Simulation summary

monoclinic Na3NiO3 (Cc) by DFT-r2SCAN => maximum local moment m_max 1.75 Bohr magnetons, magnetization 0.00 T, energy of the lowest non-ferromagnetic order relative to the ferromagnetic state -32 meV per magnetic atom
orthorhombic Mn2SiTe4 (Pccm) by r²SCAN+rVV10 => volume 31.3 Å3/atom
rhombohedral Au3SBr (R3m) by r²SCAN+rVV10 => density ρ 9.37 g/cm³, energy relative to competing phases 129 meV per atom, cohesive energy (E_coh) 3.15 eV/atom
orthorhombic CsAgCrTe2 (Cccm) by r²SCAN+rVV10 => maximum local moment m_max 3.58 Bohr magnetons, magnetization 0.00 T, energy of the lowest non-ferromagnetic order relative to the ferromagnetic state -28 meV per magnetic atom
cuprite cuprous oxide, compare: mixture by DFT (LDA) => volume V calculated within the local density approximation (LDA) 12.06 Å3/atom, LDA formation energy -0.504 eV/atom; vs experiment: volume = 12.96 Å³/atom (diffraction), formation enthalpy = -39.8 kcal/mol (298 K)
orthorhombic CoTiF8 (Imm2) by r²SCAN+U => density ρ 3.62 g/cm³, energy relative to competing phases 42 meV per atom
2H-BaCoO3 (P63/mmc) by r²SCAN+U => density ρ 6.13 g/cm³, energy relative to competing phases -31 meV per atom; vs experiment: density = 6.1 g/cm³ (BaNiO3 type)
Sr2Mn3NiAs4 (C2/m) by DFT-r2SCAN => calculated band gap 0.00 eV